DFT results

DFT-r2SCAN gives AgGeNO (Pmmn) (remark: without LO-TO splitting) a highest phonon wavenumber at q = 0 (without LO–TO splitting) of 850 cm-1.

DFT-r2SCAN gives BaSi6N8O (Imm2) (at 3 GPa) (remark: without LO-TO splitting) a highest phonon wavenumber at q = 0 (without LO–TO splitting) of 1172 cm-1.

DFT-PBEsol gives Ni2ScSi (P6_3/mmc) (remark: without LO-TO splitting) a highest phonon wavenumber at q = 0 (without LO–TO splitting) of 377 cm-1.

PET-OMat-S (machine-learned potential) predicts that scheelite-type WBaO4 (I4_1/a) ([110], [001] shear strain component = +2.4%) (remark: without LO-TO splitting) has a highest phonon wavenumber at q = 0 (without LO–TO splitting) of 869 cm-1. Measurements on unstrained WBaO4 (scheelite, I41/a) find a highest zone-centre phonon of 926 cm⁻¹ (single crystal, 300 K, Raman scattering).

Stillinger-Weber (force field) predicts that Hg3Cd2Te5 (I-4m2) (remark: without LO-TO splitting) has a highest phonon wavenumber at q = 0 (without LO–TO splitting) of 193 cm-1.

DFT-PBEsol predicts that BiAuCa2 (Fm-3m) (-2.25% (001) biaxial strain, out-of-plane dimension fixed) (remark: without LO-TO splitting) has a highest phonon wavenumber at q = 0 (without LO–TO splitting) of 190 cm-1.

DFT-HSE06 predicts that AgCo3Ru2 (P4/mmm) (remark: doubtful: it relaxed to a cell whose proportions differ from the given one's by over 8%; without LO-TO splitting) has a highest phonon wavenumber at q = 0 (without LO–TO splitting) of 257 cm-1.

DFT-PBEsol gives Zn3HgS2Te2 (R3m) (remark: without LO-TO splitting) a highest phonon wavenumber at q = 0 (without LO–TO splitting) of 320 cm-1.